{"formula": "GdCuSi", "sg": "P63/mmc", "case": "-1.5% biaxial strain in the (10-10) plane", "xc": "DFT (PBEsol)", "density of states within about 0.2 eV of the Fermi energy [states/eV per atom]": 0.337, "spin polarization near E_F [%]": 51.82, "largest on-site spin moment [μ_B]": 6.815, "energy difference ΔE with respect to the unstrained lattice [meV atom⁻¹]": 5.383, "mean in-plane normal stress in the tension-positive convention [GPa]": -3.083}
{"formula": "Sr2FeNbO6", "sg": "I4/m", "xc": "evGW0@r²SCAN", "remark": "not the ground state", "calculated bandgap energy [eV]": 3.05, "measured": "Sr2FeNbO6 (cubic double perovskite, Fm-3m): band gap 2.06 eV"}
{"formula": "silicon monotelluride (SiTe)", "sg": "#5", "xc": "r²SCAN+D3(BJ)", "cell volume per atom [Å³ per atom]": 30.8}
{"formula": "Co2 Ni9 Pt1", "sg": "#123", "case": "external pressure of 4 GPa", "xc": "EAM (force field)", "cell volume per atom [Å³ per atom]": 10.9}
{"formula": "Al5 Ni2 Pt1", "sg": "#139", "xc": "HISS", "density of states within about 0.2 eV of the Fermi energy [states/eV per atom]": 0.158, "shear modulus (VRH average) [GPa]": 65.32, "Young's modulus (Voigt–Reuss–Hill average) [GPa]": 172.9, "single-crystal elastic constant C11 [GPa]": 252.7, "single-crystal elastic constant C12 [GPa]": 93.75, "single-crystal elastic constant C13 [GPa]": 147.0}
{"formula": "C10H12N4O5S", "sg": "#1", "xc": "DFT (LDA)", "remark": "doubtful", "orientationally averaged effective hole mass (harmonic average) [m_e]": 4.170}
{"formula": "As2 La2 Ni2 Si1 Sn1", "sg": "#99", "xc": "hybrid DFT (HSE06)", "incompressibility [GPa]": 77}
{"formula": "gamma-silicon nitride", "case": "under biaxial strain of -1.5% in the (111) plane", "xc": "DFT (PBEsol)", "cell volume per atom [Å³ per atom]": 8.1, "measured": "unstrained Si3N4 (P63/m): volume 10.40 Å³/atom (295 K, diffraction)"}
{"formula": "SrCaNI", "sg": "R-3m", "xc": "hybrid DFT (HSE06)", "cell volume per atom [Å³ per atom]": 24.8}
{"formula": "As3 Ca3 Mg6 P1 Sb2", "sg": "#157", "xc": "TPSS", "orientationally averaged effective hole mass (harmonic average) [m_e]": 0.265}
{"formula": "C26H10N4", "sg": "#2", "case": "external pressure of 8 GPa", "xc": "r²SCAN50", "remark": "doubtful: the k-mesh, or the interpolation on it, may be too coarse", "calculated bandgap energy [eV]": 2.14}
{"formula": "MgSn3PbSe5", "sg": "Cm", "xc": "PET-MAD-S 1.6 (machine-learned potential)", "cell volume per atom [Å³ per atom]": 26.8}